Compound & Symmetry & Case & measured & Method & Remark & Result \\
\hline
BiCa4OP & #107 & +0.5% (100) biaxial strain & - & PET-MAD-S 1.6 (machine-learned potential) & - & energy relative to the unstrained structure 0.396 meV per atom; average in-plane normal stress (+ tensile, − compressive) 0.525 GPa \\
NTaTi & #129 & +0.5% (100) biaxial strain & - & PET-OMat-S (machine-learned potential) & - & average volume per atom 12.9 Å³/atom \\
AsClMn2 & #99 & - & - & rev-vdW-DF2 & not the ground state & heat of formation -0.06 eV atom⁻¹ \\
Ba2ZrHfO6 & P4/mmm & - & - & DFT (PBEsol) & - & computed band-gap energy 3.28 eV \\
TiSiN2O & Cc & -1.2% biaxial strain in the (010) plane & - & DFT (r2SCAN) & - & energy relative to the unstrained structure 2.515 meV per atom; average in-plane normal stress (+ tensile, − compressive) -2.099 GPa \\
Ge2O8SnZr & #65 & - & - & DFT (PBE) & - & average volume per atom 11.5 Å³/atom \\
Br2KTl & #164 & - & - & PET-MAD-S 1.6 (machine-learned potential) & - & lowest zone-centre optic mode frequency (negative when imaginary) 36.84 cm-1 \\
ClFeSb & #31 & with the lattice vectors of FeBiCl & - & DFT (PBEsol) & - & net magnetic moment μ 0.84 μ_B/atom \\
zinc-blende Si0.5Ge0.5 & #216 & - & - & Tersoff (force field) & - & isotropic shear modulus μ (Hill approximation) 56.96 GPa; VRH Young's modulus 140.1 GPa; ΔE relative to P3m1 -0.28 meV per atom \\
YCu4Al8 & I4/mmm & -1% biaxial strain in the (100) plane & - & SevenNet-l3i5 (machine-learned potential) & - & energy relative to the unstrained structure 1.611 meV per atom; average in-plane normal stress (+ tensile, − compressive) -1.714 GPa \\
6R-CaGe2 & - & - & - & DFT (PBE) & - & density of states at the Fermi level 0.126 states/eV per atom \\
C3Pb3Sn2Ti2 & #156 & - & - & DFT (PBEsol) & - & N(E) within ~0.2 eV of EF 0.753 states/eV per atom; electron spin polarization in an energy window around EF 23.49 %; highest spin moment of any atom 1.190 μ_B \\
w-BN & - & -2.25% (0001) biaxial strain & unstrained BN (hexagonal, AA' stacking, P63/mmc): highest zone-centre phonon 1367 cm⁻¹ (infrared spectroscopy) & DFT (PBE) & without LO-TO splitting & highest-frequency Γ mode without LO–TO splitting 1142 cm-1 \\
spinel N4Si3 & - & +0.75% (001) biaxial strain & unstrained N4Si3 (P63/m): volume 10.42 Å³/atom (diffraction) & non-SCC DFTB (tight binding) & - & average volume per atom 8.9 Å³/atom \\
NbMoS4 & - & sheet, +1% uniaxial strain in its plane, at right angles to a shortest lattice vector & - & DFT (r2SCAN) & - & work function Φ 6.17 eV \\
HfMgO3 & #12 & - & - & B3LYP & - & computed minimum direct energy gap 5.924 eV \\